AgAlS$_2$ (silver thioaluminate) (#15) / DFT-HSE06 (remark: doubtful: it relaxed to a cell whose proportions differ from the given one's by over 8%) / calculated band gap: 2.89 eV; vs experiment: AgAlS2 (I-42d): band gap 3.13 eV (single crystal, room-temperature gap)
AgCsMgS$_2$ (#67) / DFT-HSE06 / longest distance from S to its first shell of neighbours: 2.471 Å